SnSe2 (C2221) was studied in PBEsol (remark: doubtful), where its ⟨ε_∞⟩ equals 8.588 and its isotropically averaged refractive index n(λ → ∞) equals 2.930. In experiments on SnSe2 (P-3m1), the electronic permittivity is 9.4 (along c) and the refractive index is 2.88 (along c). Within optB88-vdW, monoclinic RbSiH₂ (C2) is found to have an average volume per atom of 23 Å³ per atom. monoclinic ScBrI₂ (Cm) was studied in r2SCAN+D3(BJ) (remark: doubtful), where its hole eff. mass (directional harmonic avg.) equals 2.003 m₀. Within r2SCAN, tetragonal Cu₃Ru₂ (I4/mmm) is found to have a c-axis resistivity–mean free path product of 21.14 10⁻¹⁶ Ω m².